Relaxed structures from a DFT study of interstitial Fe in Bi2Te3 (R-3m)

They can include metastable forms and reference structures, such as a clean host or a free molecule. Learned potentials proposed many of the starting structures, and made any amorphous part.

A periodic cell (Bi20FeTe30, charge -4), relaxed in HSE06:
51
Lattice="-10.9873 3.8061 0 -2.1975 6.3435 -10.4599 -2.1975 -8.8809 -10.4599" pbc="T T T"
Bi -13.205 -0.062 -18.877
Bi -8.697 0.074 -18.911
Te -6.551 -1.353 -17.231
Te -10.973 -1.3 -17.19
Te -13.212 2.488 -17.225
Te -13.154 -2.603 -14.286
Te -4.402 -2.56 -14.347
Te -10.977 1.267 -14.308
Te -6.663 1.313 -14.266
Te -13.149 5.105 -14.307
Te -8.764 -2.519 -14.234
Te -8.784 5.077 -14.239
Bi -13.198 0.041 -12.653
Bi -4.375 0.059 -12.605
Bi -11.04 3.827 -12.592
Bi -6.528 -3.815 -12.516
Bi -10.981 -3.734 -12.454
Bi -8.811 -0.04 -12.505
Bi -6.639 3.744 -12.462
Bi -13.192 7.789 -12.479
Te -2.28 -1.345 -10.706
Te -4.365 2.48 -10.591
Te -11.007 6.334 -10.557
Te -8.761 -5.094 -10.486
Te -4.361 -5.098 -10.54
Te -11.027 -1.279 -10.531
Te -6.604 -1.238 -10.535
Te -8.803 2.527 -10.469
Te -2.197 -8.826 -10.441
Te -6.58 6.307 -10.401
Bi -6.707 1.203 -8.562
Bi -2.184 -6.385 -8.425
Bi -8.76 -2.503 -8.435
Bi -4.355 4.939 -8.426
Bi -8.809 5.102 -8.417
Bi -2.197 0.873 -8.196
Bi -4.046 -2.31 -8.092
Bi -11.415 1.53 -8.138
Te -6.622 3.736 -6.767
Te -6.618 -3.809 -6.711
Te -8.8 -0.05 -6.74
Te -2.167 3.714 -6.691
Fe -2.218 -1.154 -6.482
Te -4.494 0.164 -6.4
Te -2.194 -3.754 -6.251
Te -10.836 3.795 -6.271
Te -2.265 -1.213 -3.877
Te -8.692 2.523 -3.765
Te -4.355 2.591 -3.766
Bi -2.175 1.313 -2.058
Bi -6.625 1.235 -2.008

A periodic cell (Bi20FeTe30, charge -4, net moment 2 μB), relaxed in HSE06 with forces of up to 0.13 eV/Å left:
51
Lattice="-10.9873 3.8061 0 -2.1975 6.3435 -10.4599 -2.1975 -8.8809 -10.4599" pbc="T T T"
Bi -13.172 -0.125 -18.881
Bi -8.685 0.036 -18.882
Te -6.513 -1.364 -17.184
Te -13.188 2.431 -17.204
Te -10.905 -1.265 -17.113
Te -13.093 -2.65 -14.284
Te -4.42 -2.593 -14.332
Te -10.964 1.287 -14.318
Te -6.724 1.351 -14.302
Te -13.205 5.143 -14.326
Te -8.738 -2.517 -14.182
Bi -13.208 0.012 -12.683
Bi -4.418 0.097 -12.619
Bi -11.048 3.825 -12.62
Bi -6.515 -3.843 -12.475
Bi -8.81 0.017 -12.487
Bi -6.658 3.799 -12.496
Bi -13.156 7.7 -12.494
Bi -10.948 -3.726 -12.398
Te -2.311 -1.336 -10.795
Te -4.504 2.53 -10.653
Te -4.312 -5.084 -10.504
Te -11.031 -1.224 -10.476
Te -6.593 -1.238 -10.502
Te -8.849 2.599 -10.493
Te -11.039 6.242 -10.468
Te -8.726 -5.098 -10.411
Te -6.5 6.308 -10.364
Te -13.143 10.089 -10.437
Bi -8.798 -2.494 -8.47
Bi -6.71 1.185 -8.49
Bi -2.17 -6.465 -8.405
Bi -2.437 0.939 -8.398
Bi -4.327 4.899 -8.384
Bi -4.146 -2.472 -8.341
Bi -8.786 5.088 -8.281
Bi -11.321 1.653 -8.211
Te -6.55 -3.731 -6.776
Te -8.896 -0.007 -6.745
Te -2.128 3.573 -6.735
Te -6.577 3.706 -6.721
Te -2.209 -3.813 -6.529
Fe -2.259 -1.071 -6.542
Te -4.615 0.37 -6.351
Te -10.62 3.827 -6.173
Te -6.66 -1.169 -3.858
Te -2.224 -1.232 -3.814
Te -8.648 2.534 -3.661
Te -4.355 2.547 -3.735
Bi -6.606 1.177 -1.969
Bi -2.184 1.343 -1.991

A periodic cell (Bi20FeTe30, charge -3, net moment 5 μB), relaxed in HSE06 with forces of up to 0.12 eV/Å left:
51
Lattice="-10.9873 3.8061 0 -2.1975 6.3435 -10.4599 -2.1975 -8.8809 -10.4599" pbc="T T T"
Bi -13.202 -0.07 -18.869
Bi -8.734 0.077 -18.897
Te -10.953 -1.288 -17.168
Te -6.579 -1.34 -17.198
Te -13.18 2.476 -17.223
Te -4.402 -2.546 -14.364
Te -13.145 -2.586 -14.324
Te -10.931 1.286 -14.318
Te -6.744 1.362 -14.29
Te -13.118 5.107 -14.334
Te -8.757 -2.492 -14.216
Bi -13.169 0.038 -12.663
Bi -4.364 0.022 -12.665
Bi -10.982 3.844 -12.634
Bi -6.549 -3.8 -12.482
Bi -10.979 -3.723 -12.474
Bi -8.796 0.009 -12.488
Bi -13.161 7.675 -12.458
Bi -6.668 3.733 -12.409
Te -13.26 2.548 -10.851
Te -8.76 -5.053 -10.482
Te -4.324 -5.059 -10.531
Te -11.044 -1.234 -10.48
Te -6.535 -1.213 -10.489
Te -4.371 2.467 -10.524
Te -11.013 6.292 -10.499
Te -13.174 10.13 -10.468
Te -8.884 2.512 -10.398
Te -6.578 6.315 -10.436
Bi -2.176 -6.448 -8.455
Bi -8.725 -2.494 -8.46
Bi -6.694 1.193 -8.468
Bi -3.862 -2.478 -8.414
Bi -4.363 4.969 -8.404
Bi -8.768 5.092 -8.422
Bi -2.361 0.864 -8.258
Bi -11.438 1.351 -8.173
Te -6.516 -3.766 -6.839
Te -8.796 -0.064 -6.69
Te -2.173 3.727 -6.716
Te -6.623 3.755 -6.728
Fe -2.33 -1.241 -6.432
Te -10.87 3.85 -6.369
Te -4.605 0.372 -6.31
Te -2.21 -3.982 -6.248
Te -6.518 -1.203 -3.772
Te -2.261 -1.254 -3.684
Te -8.735 2.578 -3.734
Te -4.379 2.634 -3.744
Bi -6.626 1.244 -1.988
Bi -2.204 1.411 -2.025

A periodic cell (Bi20FeTe30, charge -3, net moment 3 μB), relaxed in HSE06 with forces of up to 0.16 eV/Å left:
51
Lattice="-10.9873 3.8061 0 -2.1975 6.3435 -10.4599 -2.1975 -8.8809 -10.4599" pbc="T T T"
Bi -13.188 -0.058 -18.9
Bi -8.774 0.105 -18.897
Te -10.976 -1.286 -17.182
Te -6.639 -1.324 -17.182
Te -13.206 2.494 -17.235
Te -4.44 -2.489 -14.366
Te -13.17 -2.527 -14.341
Te -8.795 -2.474 -14.251
Te -10.945 1.342 -14.333
Te -6.817 1.383 -14.292
Te -13.045 5.136 -14.286
Bi -4.44 0.038 -12.682
Bi -13.152 0.088 -12.66
Bi -10.867 3.852 -12.613
Bi -6.584 -3.775 -12.513
Bi -11.012 -3.713 -12.517
Bi -8.804 0.009 -12.482
Bi -13.154 7.577 -12.504
Bi -6.67 3.732 -12.334
Te -13.256 2.672 -10.958
Te -4.36 -5.032 -10.568
Te -6.576 -1.182 -10.558
Te -2.213 -8.859 -10.452
Te -8.795 -5.033 -10.507
Te -11.069 -1.257 -10.532
Te -4.341 2.476 -10.463
Te -10.984 6.3 -10.46
Te -8.832 2.479 -10.36
Te -6.592 6.305 -10.448
Bi -3.62 -2.401 -8.599
Bi -2.222 -6.415 -8.424
Bi -8.707 -2.489 -8.426
Bi -6.614 1.147 -8.374
Bi -8.806 5.044 -8.408
Bi -4.398 4.979 -8.418
Bi -2.3 0.942 -8.163
Bi -11.587 1.112 -8.232
Te -6.566 -3.792 -6.859
Te -6.626 3.738 -6.7
Te -2.177 3.744 -6.728
Te -8.674 -0.129 -6.625
Fe -2.281 -1.38 -6.385
Te -10.95 3.889 -6.376
Te -2.237 -4.195 -6.211
Te -4.502 0.282 -6.227
Te -8.76 2.565 -3.758
Te -4.393 2.655 -3.769
Te -6.442 -1.186 -3.741
Te -2.232 -1.268 -3.649
Bi -6.607 1.289 -1.987
Bi -2.206 1.458 -2.024

A periodic cell (Bi20FeTe30, charge -1, net moment 1 μB), relaxed in HSE06 with forces of up to 0.13 eV/Å left:
51
Lattice="-10.9873 3.8061 0 -2.1975 6.3435 -10.4599 -2.1975 -8.8809 -10.4599" pbc="T T T"
Bi -13.178 -0.012 -18.891
Bi -8.779 0.037 -18.879
Te -10.98 -1.291 -17.174
Te -6.602 -1.294 -17.184
Te -13.23 2.516 -17.199
Te -8.788 -2.497 -14.273
Te -4.388 -2.496 -14.277
Te -13.191 5.107 -14.304
Te -13.174 -2.447 -14.227
Te -10.973 1.317 -14.246
Te -6.658 1.298 -14.236
Te -8.746 5.106 -14.223
Bi -13.164 7.585 -12.578
Bi -6.603 -3.788 -12.545
Bi -11.003 -3.739 -12.485
Bi -8.808 -0.034 -12.53
Bi -4.386 -0.008 -12.52
Bi -13.198 0.098 -12.507
Bi -10.975 3.811 -12.527
Bi -6.673 3.74 -12.448
Te -8.794 -5.055 -10.484
Te -4.401 -5.065 -10.506
Te -11.023 -1.266 -10.481
Te -6.556 -1.283 -10.471
Te -2.229 -1.23 -10.457
Te -4.377 2.517 -10.458
Te -10.977 6.342 -10.466
Te -6.575 6.347 -10.459
Te -8.837 2.512 -10.433
Bi -2.212 -6.443 -8.54
Bi -6.672 1.24 -8.492
Bi -8.686 5.127 -8.511
Bi -4.291 -2.638 -8.357
Bi -8.786 -2.508 -8.401
Bi -2.205 1.297 -8.39
Bi -4.392 5.042 -8.406
Bi -11.175 1.271 -8.224
Te -6.626 -3.826 -6.681
Te -6.61 3.754 -6.73
Te -2.211 3.825 -6.677
Te -8.784 -0.046 -6.644
Te -4.348 -0.009 -6.591
Te -10.955 4.005 -6.543
Te -2.268 -4.016 -6.401
Fe -2 -1.412 -6.402
Te -8.758 2.565 -3.795
Te -4.375 2.591 -3.802
Te -2.221 -1.348 -3.747
Bi -6.596 1.298 -2.066
Bi -2.17 1.379 -2.075
Te -0.009 0.014 -0.021

A periodic cell (Bi20FeTe30, net moment 2 μB), relaxed in HSE06 with forces of up to 0.11 eV/Å left:
51
Lattice="-10.9873 3.8061 0 -2.1975 6.3435 -10.4599 -2.1975 -8.8809 -10.4599" pbc="T T T"
Te -4.397 -2.535 -20.911
Bi -13.17 -0.029 -18.899
Bi -8.764 -0.002 -18.833
Te -10.99 -1.292 -17.151
Te -13.215 2.496 -17.17
Te -6.611 -1.314 -17.135
Te -10.98 1.318 -14.261
Te -13.141 5.118 -14.253
Te -13.174 -2.512 -14.235
Te -8.786 -2.479 -14.245
Te -4.371 -2.476 -14.243
Te -6.588 1.4 -14.16
Te -8.686 5.044 -14.231
Bi -6.59 -3.767 -12.552
Bi -10.987 3.792 -12.557
Bi -10.996 -3.776 -12.486
Bi -13.199 0.01 -12.549
Bi -8.84 0.009 -12.516
Bi -4.363 0.052 -12.515
Bi -13.159 7.608 -12.514
Bi -6.574 3.852 -12.314
Te -8.782 -5.077 -10.474
Te -4.407 -5.137 -10.534
Te -6.617 -1.246 -10.504
Te -13.167 2.547 -10.505
Te -10.975 6.352 -10.477
Te -10.994 -1.275 -10.449
Te -8.801 2.529 -10.423
Te -4.363 2.516 -10.423
Te -6.574 6.407 -10.392
Bi -4.406 -2.581 -8.612
Bi -2.219 -6.397 -8.406
Bi -8.81 -2.533 -8.412
Bi -6.618 1.219 -8.413
Bi -10.983 1.284 -8.37
Bi -2.139 1.261 -8.412
Bi -4.391 5.036 -8.374
Bi -8.771 5.066 -8.376
Te -4.392 -0.128 -6.767
Te -2.295 -3.775 -6.695
Te -6.539 -3.732 -6.654
Te -8.827 -0.04 -6.675
Te -6.611 3.747 -6.682
Te -2.196 3.747 -6.682
Te -10.989 3.758 -6.664
Fe -4.391 -2.533 -5.236
Te -2.243 -1.341 -3.812
Te -8.753 2.578 -3.755
Te -4.37 2.583 -3.79
Bi -6.564 1.322 -2.06
Bi -2.217 1.272 -2.092

A periodic cell (Bi20FeTe30, charge +3, net moment 5 μB), relaxed in DD-RSH-CAM:
51
Lattice="-10.9873 3.8061 0 -2.1975 6.3435 -10.4599 -2.1975 -8.8809 -10.4599" pbc="T T T"
Bi -8.814 -0.155 -18.959
Bi -13.285 -0.018 -18.94
Te -6.612 -1.33 -17.164
Te -11.048 -1.327 -17.072
Te -13.221 2.473 -17.096
Fe -10.981 1.22 -16.491
Te -13.186 -2.525 -14.263
Te -8.758 -2.529 -14.306
Te -4.372 -2.516 -14.257
Te -6.546 1.268 -14.264
Te -13.14 5.133 -14.287
Te -10.97 1.274 -13.886
Bi -6.637 -3.813 -12.608
Bi -6.556 3.78 -12.561
Bi -13.195 7.641 -12.561
Bi -11.007 -3.831 -12.523
Bi -8.618 -0.153 -12.481
Bi -13.333 -0.099 -12.475
Bi -4.331 0.031 -12.527
Bi -10.933 4.044 -12.49
Te -8.785 -5.098 -10.48
Te -10.966 -1.276 -10.459
Te -6.543 -1.317 -10.452
Te -4.383 2.509 -10.472
Te -6.597 6.294 -10.473
Te -2.206 6.323 -10.473
Te -10.992 6.364 -10.46
Te -4.437 -5.131 -10.416
Te -13.15 2.525 -10.438
Te -8.784 2.513 -10.445
Bi -2.345 -6.297 -8.558
Bi -8.786 -2.486 -8.501
Bi -4.188 -2.433 -8.485
Bi -8.794 4.808 -8.55
Bi -10.966 1.208 -8.354
Bi -6.547 1.219 -8.384
Bi -2.182 1.256 -8.37
Bi -4.413 5.018 -8.394
Te -6.571 -3.885 -6.691
Te -2.218 -3.879 -6.683
Te -10.99 3.729 -6.651
Te -6.628 3.719 -6.676
Te -2.223 3.757 -6.651
Te -8.783 -0.077 -6.65
Te -4.378 -0.056 -6.633
Te -2.178 -1.256 -3.867
Te -4.375 2.567 -3.855
Te -6.548 -1.217 -3.821
Te -8.763 2.581 -3.829
Bi -2.234 1.224 -2.14
Bi -6.578 1.324 -2.088

A periodic cell (Bi20FeTe30, charge +3, net moment 3 μB), relaxed in DD-RSH-CAM:
51
Lattice="-10.9873 3.8061 0 -2.1975 6.3435 -10.4599 -2.1975 -8.8809 -10.4599" pbc="T T T"
Bi -8.816 -0.139 -18.922
Bi -13.249 -0.002 -18.913
Te -6.61 -1.332 -17.156
Te -13.259 2.534 -17.15
Te -11.043 -1.385 -17.097
Fe -10.974 1.235 -16.477
Te -13.198 -2.516 -14.275
Te -8.79 -2.526 -14.314
Te -4.374 -2.521 -14.278
Te -6.558 1.261 -14.272
Te -13.151 5.109 -14.282
Te -10.98 1.271 -13.831
Bi -6.641 -3.803 -12.612
Bi -6.569 3.776 -12.56
Bi -13.201 7.622 -12.559
Bi -11.023 -3.828 -12.527
Bi -13.336 -0.091 -12.462
Bi -8.658 -0.139 -12.478
Bi -4.355 0.011 -12.533
Bi -10.937 4.003 -12.477
Te -8.794 -5.098 -10.487
Te -10.975 -1.288 -10.46
Te -6.519 -1.333 -10.452
Te -4.38 2.504 -10.48
Te -6.599 6.301 -10.477
Te -2.213 6.326 -10.481
Te -10.989 6.383 -10.456
Te -4.47 -5.13 -10.425
Te -13.135 2.532 -10.438
Te -8.766 2.51 -10.441
Bi -2.325 -6.315 -8.563
Bi -8.789 4.851 -8.551
Bi -8.769 -2.504 -8.481
Bi -4.202 -2.454 -8.489
Bi -6.538 1.213 -8.386
Bi -2.158 1.259 -8.368
Bi -4.403 5.023 -8.396
Bi -10.949 1.204 -8.347
Te -2.199 -3.879 -6.675
Te -6.503 -3.845 -6.725
Te -6.617 3.724 -6.681
Te -8.759 -0.076 -6.638
Te -4.354 -0.053 -6.637
Te -10.973 3.731 -6.646
Te -2.214 3.768 -6.642
Te -2.185 -1.255 -3.862
Te -4.396 2.566 -3.863
Te -6.555 -1.237 -3.832
Te -8.783 2.572 -3.83
Bi -2.246 1.244 -2.135
Bi -6.597 1.313 -2.091

A periodic cell (Bi20FeTe30, charge +2, net moment 4 μB), relaxed in DD-RSH-CAM:
51
Lattice="-10.9873 3.8061 0 -2.1975 6.3435 -10.4599 -2.1975 -8.8809 -10.4599" pbc="T T T"
Bi -13.169 -0.009 -18.88
Bi -8.763 -0.02 -18.838
Te -13.214 2.515 -17.158
Te -10.993 -1.277 -17.097
Te -6.61 -1.315 -17.099
Te -13.174 -2.488 -14.305
Te -8.792 -2.455 -14.301
Te -4.369 -2.438 -14.296
Te -10.984 1.33 -14.322
Te -13.137 5.13 -14.291
Te -6.586 1.382 -14.186
Te -8.711 5.111 -14.205
Bi -6.593 -3.739 -12.585
Bi -13.212 0.025 -12.6
Bi -10.988 3.792 -12.579
Bi -10.997 -3.756 -12.523
Bi -8.882 0.017 -12.542
Bi -4.322 0.037 -12.492
Bi -13.108 7.57 -12.509
Bi -6.564 3.858 -12.292
Te -2.201 -8.864 -10.452
Te -8.779 -5.051 -10.492
Te -4.4 -5.089 -10.53
Te -11.01 -1.235 -10.465
Te -6.619 -1.226 -10.521
Te -13.163 2.565 -10.517
Te -10.958 6.351 -10.477
Te -4.362 2.535 -10.421
Te -8.806 2.55 -10.424
Te -6.581 6.397 -10.413
Bi -4.417 -2.547 -8.65
Bi -2.243 -6.453 -8.47
Bi -8.861 -2.453 -8.433
Bi -10.98 1.324 -8.361
Bi -6.657 1.271 -8.449
Bi -2.099 1.293 -8.399
Bi -4.387 5.049 -8.357
Bi -8.756 5.091 -8.343
Te -4.395 -0.074 -6.755
Te -6.608 -3.775 -6.718
Te -2.27 -3.803 -6.738
Te -8.831 -0.015 -6.65
Te -6.612 3.748 -6.647
Te -10.985 3.786 -6.619
Te -2.188 3.765 -6.641
Fe -4.394 -2.522 -5.239
Te -2.175 -1.26 -3.764
Te -8.755 2.601 -3.785
Te -4.37 2.625 -3.842
Bi -2.218 1.329 -2.104
Bi -6.541 1.42 -2.013

A periodic cell (Bi20FeTe30, charge +1, net moment 3 μB), relaxed in DD-RSH-CAM:
51
Lattice="-10.9873 3.8061 0 -2.1975 6.3435 -10.4599 -2.1975 -8.8809 -10.4599" pbc="T T T"
Bi -13.163 -0.003 -18.889
Bi -8.772 -0.007 -18.854
Te -13.226 2.527 -17.163
Te -10.984 -1.271 -17.117
Te -6.62 -1.3 -17.119
Te -13.182 -2.495 -14.285
Te -8.795 -2.464 -14.289
Te -4.377 -2.454 -14.298
Te -10.988 1.331 -14.308
Te -13.143 5.129 -14.272
Te -6.582 1.351 -14.167
Bi -6.593 -3.74 -12.573
Bi -13.22 0.023 -12.586
Bi -10.981 3.8 -12.567
Bi -11.002 -3.763 -12.513
Bi -8.871 0.015 -12.534
Bi -4.343 0.044 -12.499
Bi -13.129 7.605 -12.504
Bi -6.55 3.878 -12.316
Te -2.201 -8.867 -10.454
Te -4.413 -5.098 -10.536
Te -8.78 -5.048 -10.488
Te -11.012 -1.249 -10.466
Te -6.613 -1.227 -10.502
Te -13.173 2.558 -10.509
Te -10.956 6.365 -10.476
Te -4.368 2.537 -10.44
Te -8.795 2.558 -10.432
Te -6.568 6.407 -10.405
Bi -4.431 -2.568 -8.625
Bi -2.246 -6.422 -8.45
Bi -8.839 -2.49 -8.438
Bi -10.987 1.316 -8.374
Bi -6.637 1.266 -8.442
Bi -2.11 1.295 -8.408
Bi -4.388 5.049 -8.369
Bi -8.748 5.092 -8.356
Te -4.399 -0.042 -6.774
Te -2.261 -3.811 -6.679
Te -8.824 -0.014 -6.67
Te -2.186 3.773 -6.653
Te -6.618 -3.746 -6.633
Te -10.98 3.785 -6.634
Te -6.604 3.764 -6.643
Fe -4.393 -2.519 -5.24
Te -2.166 -1.288 -3.849
Te -6.522 -1.223 -3.803
Te -8.742 2.588 -3.779
Te -4.361 2.608 -3.824
Bi -2.21 1.317 -2.088
Bi -6.538 1.388 -2.032

A periodic cell (Bi20FeTe30, net moment 2 μB), relaxed in DD-RSH-CAM with forces of up to 0.13 eV/Å left:
51
Lattice="-10.9873 3.8061 0 -2.1975 6.3435 -10.4599 -2.1975 -8.8809 -10.4599" pbc="T T T"
Bi -13.155 -0.007 -18.901
Bi -8.798 -0.004 -18.872
Te -10.985 -1.287 -17.159
Te -13.228 2.478 -17.163
Te -6.623 -1.317 -17.144
Te -8.818 2.487 -17.103
Te -8.77 -2.505 -14.306
Te -4.365 -2.485 -14.251
Te -13.151 -2.401 -14.274
Te -10.952 1.307 -14.253
Te -13.157 5.028 -14.286
Te -8.764 5.123 -14.25
Te -6.595 1.261 -14.224
Bi -6.597 -3.823 -12.59
Bi -13.134 7.525 -12.613
Bi -10.998 -3.733 -12.514
Bi -8.796 -0.04 -12.539
Bi -4.41 -0.017 -12.459
Bi -13.166 0.066 -12.491
Bi -10.991 3.802 -12.519
Bi -6.682 3.772 -12.462
Te -8.785 -5.046 -10.486
Te -4.4 -5.02 -10.455
Te -11.003 -1.323 -10.485
Te -4.393 2.541 -10.455
Te -10.961 6.348 -10.486
Te -6.584 6.356 -10.485
Te -6.573 -1.301 -10.439
Te -2.204 -1.235 -10.389
Te -8.844 2.47 -10.391
Bi -2.221 -6.551 -8.589
Bi -6.612 1.232 -8.465
Bi -8.724 5.095 -8.5
Bi -4.406 -2.611 -8.387
Bi -8.789 -2.548 -8.364
Bi -2.192 1.4 -8.377
Bi -4.433 5.058 -8.401
Bi -11.065 1.137 -8.346
Te -6.632 3.748 -6.707
Te -2.209 3.882 -6.654
Te -2.326 -4.094 -6.603
Te -8.812 -0.042 -6.632
Te -4.386 0.179 -6.503
Te -10.94 4.134 -6.487
Fe -2.004 -1.404 -6.362
Te -8.779 2.551 -3.855
Te -4.381 2.6 -3.907
Te -2.218 -1.249 -3.617
Bi -6.597 1.316 -2.11
Bi -2.197 1.501 -2.063
Te -10.997 3.78 -0.053

A periodic cell (Bi20FeTe30, charge -2, net moment 2 μB), relaxed in DD-RSH-CAM:
51
Lattice="-10.9873 3.8061 0 -2.1975 6.3435 -10.4599 -2.1975 -8.8809 -10.4599" pbc="T T T"
Bi -13.155 -0.045 -18.907
Bi -8.764 0.061 -18.864
Te -13.211 2.463 -17.177
Te -10.951 -1.265 -17.125
Te -6.6 -1.348 -17.148
Te -13.147 -2.475 -14.352
Te -13.165 5.054 -14.371
Te -8.753 -2.488 -14.284
Te -4.403 -2.513 -14.332
Te -10.96 1.32 -14.323
Te -6.656 1.332 -14.29
Bi -4.411 -0.003 -12.594
Bi -13.181 0.065 -12.598
Bi -11.005 3.788 -12.555
Bi -13.127 7.544 -12.574
Bi -6.575 -3.81 -12.544
Bi -10.986 -3.697 -12.504
Bi -8.79 -0.006 -12.51
Bi -6.662 3.772 -12.416
Te -2.257 -1.272 -10.612
Te -8.772 -5.039 -10.476
Te -4.353 -4.993 -10.471
Te -11.027 -1.289 -10.506
Te -6.578 -1.263 -10.502
Te -4.378 2.475 -10.455
Te -6.573 6.346 -10.451
Te -13.171 10.071 -10.528
Te -8.848 2.49 -10.383
Te -10.985 6.288 -10.442
Bi -2.222 -6.552 -8.527
Bi -6.639 1.146 -8.453
Bi -8.787 -2.514 -8.424
Bi -4.421 4.989 -8.431
Bi -8.766 5.066 -8.367
Bi -4.199 -2.476 -8.345
Bi -11.279 1.232 -8.318
Bi -2.208 1.207 -8.309
Te -6.569 -3.772 -6.701
Te -8.882 -0.028 -6.658
Te -6.604 3.711 -6.686
Te -2.183 3.777 -6.691
Te -2.213 -4.145 -6.565
Fe -2.153 -1.305 -6.423
Te -4.443 0.329 -6.264
Te -10.889 4.073 -6.263
Te -4.38 2.583 -3.876
Te -6.554 -1.209 -3.797
Te -8.758 2.556 -3.828
Te -2.214 -1.223 -3.647
Bi -6.605 1.278 -2.082
Bi -2.19 1.505 -2.017

A periodic cell (Bi20FeTe30, charge -4), relaxed in DD-RSH-CAM:
51
Lattice="-10.9873 3.8061 0 -2.1975 6.3435 -10.4599 -2.1975 -8.8809 -10.4599" pbc="T T T"
Bi -13.266 0.085 -18.915
Bi -8.852 0.086 -18.941
Te -6.637 -1.169 -17.26
Te -13.274 2.596 -17.259
Te -11.051 -1.264 -17.197
Te -13.217 -2.478 -14.442
Te -8.842 -2.411 -14.373
Te -4.431 -2.418 -14.417
Te -10.968 1.347 -14.307
Te -6.717 1.345 -14.283
Te -13.004 5.084 -14.163
Te -8.691 5.076 -14.196
Bi -6.656 -3.752 -12.683
Bi -13.203 0.092 -12.678
Bi -11.039 -3.674 -12.579
Bi -4.408 0.021 -12.564
Bi -8.816 -0.006 -12.486
Bi -10.908 3.772 -12.463
Bi -13.095 7.648 -12.399
Bi -6.667 3.681 -12.348
Te -4.495 -5.094 -10.738
Te -2.3 -1.237 -10.719
Te -8.838 -5.002 -10.592
Te -11.051 -1.259 -10.608
Te -6.56 -1.266 -10.564
Te -2.249 -8.761 -10.505
Te -6.634 6.299 -10.451
Te -4.299 2.485 -10.428
Te -10.954 6.305 -10.432
Te -8.786 2.407 -10.292
Bi -2.408 -5.95 -8.519
Bi -3.61 -2.96 -8.404
Bi -8.783 -2.511 -8.41
Bi -6.576 1.115 -8.415
Bi -8.771 5.048 -8.366
Bi -4.364 5.065 -8.425
Bi -2.138 0.97 -8.245
Bi -11.477 1.222 -8.2
Te -6.603 -3.844 -6.823
Te -6.574 3.734 -6.694
Te -2.212 3.83 -6.73
Te -8.679 -0.121 -6.632
Te -4.355 0.076 -6.389
Fe -2.152 -1.47 -6.252
Te -10.989 3.949 -6.208
Te -1.938 -4.042 -5.888
Te -4.431 2.603 -3.906
Te -8.758 2.536 -3.817
Te -2.218 -1.344 -3.62
Bi -2.252 1.404 -2.152
Bi -6.619 1.254 -2.048

A periodic cell (Bi20FeTe30, charge -4, net moment 4 μB), relaxed in DD-RSH-CAM with forces of up to 0.11 eV/Å left:
51
Lattice="-10.9873 3.8061 0 -2.1975 6.3435 -10.4599 -2.1975 -8.8809 -10.4599" pbc="T T T"
Bi -8.795 0.049 -18.966
Bi -13.205 0.171 -18.989
Te -11.043 -1.227 -17.279
Te -6.698 -1.254 -17.244
Te -13.111 2.477 -17.145
Te -13.225 -2.389 -14.436
Te -8.857 -2.414 -14.394
Te -4.401 -2.428 -14.391
Te -10.897 1.302 -14.256
Te -6.774 1.241 -14.178
Te -8.675 5.05 -14.205
Te -13.018 5.013 -14.148
Bi -11.018 -3.752 -12.738
Bi -6.608 -3.778 -12.673
Bi -13.151 0.046 -12.635
Bi -4.348 -0.053 -12.455
Bi -10.908 3.746 -12.464
Bi -13.118 7.668 -12.451
Bi -8.842 -0.092 -12.392
Bi -6.734 3.644 -12.339
Te -11.086 -1.502 -10.758
Te -4.485 -5.04 -10.746
Te -2.263 -8.761 -10.566
Te -8.841 -5.003 -10.63
Te -13.208 2.59 -10.588
Te -6.54 -1.312 -10.502
Te -6.642 6.343 -10.527
Te -10.946 6.354 -10.493
Te -4.366 2.524 -10.447
Te -8.899 2.339 -10.245
Bi -8.772 5.088 -8.454
Bi -4.425 5.203 -8.496
Bi -6.618 1.16 -8.414
Bi -2.154 -5.591 -8.315
Bi -3.683 -2.891 -8.336
Bi -8.722 -2.57 -8.338
Bi -2.204 1.405 -8.293
Bi -11.382 0.697 -7.994
Te -6.561 -3.886 -6.782
Te -6.629 3.747 -6.746
Te -2.229 3.956 -6.736
Te -8.585 -0.201 -6.519
Te -4.361 0.24 -6.455
Te -11.01 4.056 -6.497
Fe -2.139 -1.474 -6.282
Te -2.191 -4.121 -5.654
Te -8.812 2.421 -3.997
Te -4.442 2.645 -3.979
Te -2.276 -1.31 -3.534
Bi -6.647 1.284 -2.17
Bi -2.259 1.501 -2.153

A periodic cell (Bi20FeTe30, charge -3, net moment 5 μB), relaxed in DD-RSH-CAM with forces of up to 0.13 eV/Å left:
51
Lattice="-10.9873 3.8061 0 -2.1975 6.3435 -10.4599 -2.1975 -8.8809 -10.4599" pbc="T T T"
Bi -8.734 0.033 -18.873
Bi -13.182 -0.113 -18.846
Te -13.187 2.455 -17.154
Te -6.554 -1.352 -17.143
Te -10.919 -1.276 -17.079
Te -13.135 -2.607 -14.356
Te -4.398 -2.546 -14.337
Te -10.958 1.308 -14.343
Te -6.673 1.33 -14.33
Te -13.184 5.118 -14.343
Te -8.743 -2.521 -14.248
Bi -13.18 0.015 -12.647
Bi -4.419 0.01 -12.614
Bi -10.994 3.822 -12.605
Bi -6.54 -3.841 -12.479
Bi -10.973 -3.732 -12.469
Bi -8.805 0.011 -12.543
Bi -6.65 3.798 -12.479
Bi -13.132 7.58 -12.502
Te -2.251 -1.333 -10.705
Te -4.502 2.528 -10.593
Te -4.319 -5.036 -10.485
Te -6.59 -1.254 -10.493
Te -11.017 -1.227 -10.456
Te -13.152 10.078 -10.457
Te -8.746 -5.058 -10.422
Te -8.862 2.54 -10.444
Te -11.037 6.255 -10.429
Te -6.552 6.3 -10.378
Bi -2.171 -6.485 -8.484
Bi -2.4 1.024 -8.457
Bi -6.633 1.161 -8.472
Bi -8.789 -2.532 -8.444
Bi -4.228 -2.435 -8.434
Bi -4.368 4.97 -8.363
Bi -11.118 1.412 -8.303
Bi -8.778 5.072 -8.299
Te -2.213 -3.916 -6.66
Te -6.531 -3.751 -6.743
Te -8.878 0 -6.672
Te -6.602 3.703 -6.67
Te -2.151 3.65 -6.678
Fe -2.274 -1.081 -6.475
Te -4.599 0.464 -6.247
Te -10.727 3.861 -6.153
Te -6.658 -1.14 -3.902
Te -4.382 2.565 -3.812
Te -2.217 -1.251 -3.704
Te -8.703 2.55 -3.732
Bi -6.599 1.215 -2.028
Bi -2.196 1.449 -1.981
